Computed values

HSE06 predicts that rhombohedral boron carbide (space group #166) has a volume of 7.3 Å³ per atom.
Experiment gives K2Ca(CO3)2 (R-3m) a volume of 13.76 Å³/atom (diffraction). BLYP gives bütschliite K$_{2}$Ca(CO$_{3}$)$_{2}$ a volume of 14.9 Å³ per atom.
vdW-DF3-opt2 predicts that Heusler Co$_{2}$TiAl has a volume of 12.1 Å³ per atom.
Measurements on MgV2O6 (C2/m) find a volume of 11.28 Å³/atom (diffraction). r²SCAN+rVV10 predicts that brannerite-type magnesium metavanadate has a volume of 10.9 Å³ per atom.
When YAlO3 (P63/mmc) is measured, the volume is 12.34 Å³/atom (diffraction). r²SCAN+D3 gives YAlO3 (space group Pnma) a volume of 10.1 Å³ per atom.
As measured, SrF2 (Fm-3m) has a volume of 16.26 Å³/atom (diffraction). optB88-vdW predicts that cubic SrF2 (space group Fm-3m) has a volume of 16.4 Å³ per atom.
In the lab, CaMoO4 (I41/a) shows a volume of 12.98 Å³/atom (diffraction). r²SCAN+D4 predicts that scheelite-type calcium molybdate has a volume of 12.8 Å³ per atom.
As measured, NaClO3 (P213) has a volume of 14.24 Å³/atom (diffraction). r²SCAN0 predicts that NaClO3 (space group P213) has a volume of 13.7 Å³ per atom.